DFT results

Crystal	Space group	System	Functional	Remark	Result	experimental value
SrAgZnGa	R3m	-	PBEsol	-	lowest optical phonon at the zone centre (negative if imaginary) 51.77 cm⁻¹	-
FeAl3	P42/mnm	-	r²SCAN	-	computed smallest direct gap 0.886 eV	-
scandium aluminum nitride (ScAl2N3)	P-6m2, No. 187	-	HSE06	-	computed band gap 3.7 eV	-
HfPt2Au	I4/mmm	-	r²SCAN-L	-	density of states within about 0.2 eV of the Fermi level 0.290 states/eV per atom; mean Fermi velocity 6.768 10⁵ m/s	-
AlGaSb2O8	P2	-0.5% biaxial strain in the (001) plane	AM05	-	computed smallest direct gap 2.006 eV	-
intermetallic TiNbAu	P4/nmm, No. 129	+0.8% uniaxial strain parallel to [100]	PBEsol	-	lowest optical phonon at the zone centre (negative if imaginary) 82.34 cm⁻¹	-
BaSrScNbO6	Cm	+0.5% biaxial strain in the (001) plane	r²SCAN	-	mean electronic relative permittivity 4.632; long-wavelength refractive index (mean over directions) 2.152	-
Si5CGe4	I-4m2	at 12 GPa	HSE06	-	volume 17 Å³/atom	-
indium aluminum antimonide (In2AlSb3)	C2221, No. 20	-	HSE12	-	computed smallest direct gap 1.130 eV	-
intermetallic Au4Cu	I4/mmm, No. 139	-	HSE06	-	computed band gap 0.0 eV	-
scandium indium yttrium nitride (Sc2InYN4)	P4mm, No. 99	-	PET-OMAD-S+D3(BJ) (machine-learned potential)	-	bulk modulus 192 GPa	-
lanthanum gold arsenide (LaAuAs)	P63/mmc, No. 194	-	SevenNet-l3i5 (machine-learned potential)	doubtful: it relaxed to a cell whose proportions differ from the given one's by over 8%; without LO-TO splitting	highest zone-center phonon 139 cm-1	-
chalcopyrite MgSiN2	-	-	PBEsol	-	bulk modulus 180 GPa	MgSiN2 (Pna21): bulk modulus = 184 GPa (powder)
titanium zinc arsenide (Ti6Zn2As)	P-62m, No. 189	-	OFR2	-	volume 16 Å³/atom	-
calcium aluminum bismuth oxide (Ca2AlBiO6)	I4/m, No. 87	-	PBEsol	doubtful	hole mass (harmonic mean over directions) 1.897 m_e	-
Rb2YScSe4	P2/m	+2.4% uniaxial strain along [001], other dimensions held	GW (G0W0 from PBEsol)	-	computed band gap 3.0 eV	-
Ba2ScAgO4	P4/mmm	-	PBEsol	-	bulk modulus 92 GPa	-
AgHg2AlSe2S2	Cm, No. 8	-	PBEsol	without LO-TO splitting	highest zone-center phonon 430 cm-1	-
CuBi3O6	P2/m	-	PBEsol	-	lowest optical phonon at the zone centre (negative if imaginary) 54.34 cm⁻¹	-
Cd2GeSe4	I-42m	+1.6% biaxial strain in the (001) plane	LDA	-	energy relative to the unstrained cell 0.981 meV/atom; mean in-plane stress, positive in tension 0.415 GPa	-
intermetallic Ti2CuAl3	Cmmm, No. 65	-	HSE06	-	elastic Debye temperature 579.7 K	-
Si2SO3	C2, No. 5	-	GAM	-	highest zone-centre vibration of the computed cell 1047 cm⁻¹; energy of mixing from SiS2 and SiO2 in the I-42d structure 56.34 meV/atom	-
ZnCdSSe	Cm	-0.5% biaxial strain in the (001) plane	HISS	-	computed band gap 2.6 eV	Cd0.5Zn0.5S0.5Se0.5 (wurtzite, P63mc): band gap = 2.43 eV (film, 300 K, optical transmission)
intermetallic Ti2Ru	P4/mmm, No. 123	-	WC	-	density of states within about 0.2 eV of the Fermi level 0.907 states/eV per atom	-